Calculated properties

At the MACE-MPA-0 (machine-learned potential) level, NbBiCa2O6 [Amm2] shows a V/N of 22.2 Å3/atom. At the PBE+U level, CsVMo2O8 [P-3m1] (at 8 GPa) shows a V/N of 16.2 Å3/atom. In the lab, CsVMo2O8 (P-3m1) at ambient pressure shows a volume of 18.45 Å³/atom (diffraction). According to PET-OMat-S (machine-learned potential), NiPdPtRu [Pmmm] has a V/N of 13.9 Å3/atom. At the GFN1-xTB (tight binding) level, ordered InP0.5As0.5 [P-4m2] (+3% uniaxial strain along [001]) shows a V/N of 27.4 Å3/atom. At the MACE-MPA-0 (machine-learned potential) level, Pt3Pd4NiSi8 [Pm] (-1.5% uniaxial strain along [100]) shows a V/N of 14.6 Å3/atom. According to PBEsol, PbMnSTe [R3m] (remark: not the ground state) has a V/N of 32.2 Å3/atom. At the PET-OMat-S+D3(BJ) (machine-learned potential) level, NaMgF3 [Pnma] (+2.25% biaxial strain in the (001) plane) shows a V/N of 11.7 Å3/atom. As measured, unstrained NaMgF3 (Pnma) has a volume of 11.23 Å³/atom (225 K, diffraction). According to PBE, TaNb3C4 [Cmmm] has a V/N of 11.3 Å3/atom.